Calculated properties

In the lab, CoFe (Pm-3m) shows a volume of 11.66 Å³/atom (diffraction). SevenNet-l3i5 (machine-learned potential) predicts that CoFe [Imma, no. 74] has a V/N of 11.5 Å^3/atom.
DFT-PBE gives a Pt substitutional on Cu in ordered CuIn0.5Ga0.5O2 [P-3m1, no. 164] (site fraction 1/8) an a-axis lattice constant of 3.172 Å, a unit cell dimension c of 11.78 Å, an average distance from the dopant site to its 2 nearest neighbors of 2.008 Å and a relative variation of the volume per atom of 0.283 %.
DFT-PBE predicts that a (110)-oriented surface of tungsten digermanide [I4/mmm, no. 139] (14.0 Å thin film) has a work function Φ of 4.32 eV.
PBE+D3(BJ) gives ordered In0.75Ga0.25Se [Cm, no. 8] (+1% biaxial strain in the (10-10) plane) an a-axis lattice constant of 6.842 Å, a b lattice parameter of 4.005 Å and a unit cell dimension c of 16.64 Å.